First-principles data

| formula | space group | system | theory | remark | atomic volume [Å³ per atom] | expt. |
|---|---|---|---|---|---|---|
| spinel MgV₂O₄ | - | - | DFT-PBEsol | not the ground state | 10.4 | volume 10.66 Å³/atom (diffraction) |
| CaPb₂O₅ | C2/c | - | DFT-HSE06 | - | 15.5 | - |
| double perovskite Ba2CdWO6 | Fm-3m | - | MACE-MPA-0 (machine-learned potential) | - | 15.4 | - |
| CdMg5S6 | P3m1 | - | DFT-r2SCAN | - | 23.1 | - |
| GaB2As2Sb | Imm2 | +1% biaxial strain in the (100) plane | r2SCAN+rVV10 | - | 17.9 | - |
| AlCo | Pnma | - | MACE-MPA-0 (machine-learned potential) | - | 12.0 | - |
| theta-manganese mononitride | - | - | DFT-PBEsol | - | 8.5 | - |
| ZrSn₃S₇Te | P3m1 | - | r2SCAN+rVV10 | - | 24.2 | - |
| Ag2CdSnS2Se2 | Ama2 | - | DFT-r2SCAN | - | 26.6 | - |
| AgAu₂PdIn₂ | P3m1 | - | MACE-MPA-0 (machine-learned potential) | - | 18.7 | - |
| Hf₈NiPd | P4/mmm | +2% uniaxial strain parallel to [110] | MACE-MPA-0 (machine-learned potential) | - | 20.2 | - |
| Sc₃Zr₂Co₂ | C2/m | at 8 GPa | DFT-r2SCAN | - | 18.0 | - |